Calculated properties

[r2SCAN+U] CrO6Sc2Zn (#15): V/N = 12.7 Å³/atom
[r2SCAN] Mn3Ga2Si4 (Cmcm): V/N = 12.9 Å³/atom
[r2SCAN] layered hexagonal aluminum nitride: V/N = 9.7 Å³/atom; vs measured: AlN (P63mc): volume = 10.43 Å³/atom (diffraction)
[r2SCAN] MgMoN6W2 (#194): V/N = 9.6 Å³/atom
[r2SCAN] GeMn3Nb2 (#194): V/N = 14.7 Å³/atom
[r2SCAN+U] Co2GeO6Sr (#15): V/N = 12.2 Å³/atom
[r2SCAN] Cu2O4Zn3 (#1): V/N = 12.3 Å³/atom
[r2SCAN+U] CuFe(BO3)2 (R-3): V/N = 8.8 Å³/atom
[r2SCAN+rVV10] BiNbSbSe6 (P1): V/N = 26.0 Å³/atom
[r2SCAN] Be4BP (R-3m): V/N = 9.7 Å³/atom
[r2SCAN] Ru2SiTi2 (#194): V/N = 14.0 Å³/atom
[r2SCAN] fluorite-type strontium chloride (#225): V/N = 28.5 Å³/atom; vs measured: volume = 28.23 Å³/atom (diffraction)